{"compound": "trigonal Te", "space_group": "P3121", "method": "r²SCAN+D3(BJ)", "theoretical E_g [eV]": 0.36, "expt.": "band gap = 0.32 eV (trigonal, quoted from earlier literature)"}
{"compound": "HgZnS₂", "space_group": "P3m1", "method": "B3LYP", "theoretical E_g [eV]": 1.68}
{"compound": "Hf₃Ag₃Sn₂", "space_group": "P4mm", "method": "PBE", "theoretical E_g [eV]": 0.00}
{"compound": "MnVS₄", "space_group": "Cmmm", "method": "LDA", "theoretical E_g [eV]": 0.00}
{"compound": "3C-carborundum", "space_group": "F4̄3m", "system": "-1% biaxial strain in the (111) plane", "method": "PBEsol", "theoretical E_g [eV]": 1.17, "expt.": "unstrained SiC (cubic, F-43m): band gap = 2.39 eV (300 K)"}
{"compound": "Cd₅Zn₅S₂Te₈", "space_group": "Cm", "system": "+1% biaxial strain in the (100) plane", "method": "PBEsol", "theoretical E_g [eV]": 0.32}
{"compound": "tausonite (strontium titanium oxide)", "system": "+1.5% shear strain between [110] and [001]", "method": "GW (G0W0 from LDA)", "theoretical E_g [eV]": 3.35, "expt.": "unstrained SrTiO3 (cubic perovskite, Pm-3m): band gap = 3.2 eV"}
{"compound": "PbCdTe₂", "space_group": "R3m", "method": "HSE06@PBE", "theoretical E_g [eV]": 0.95}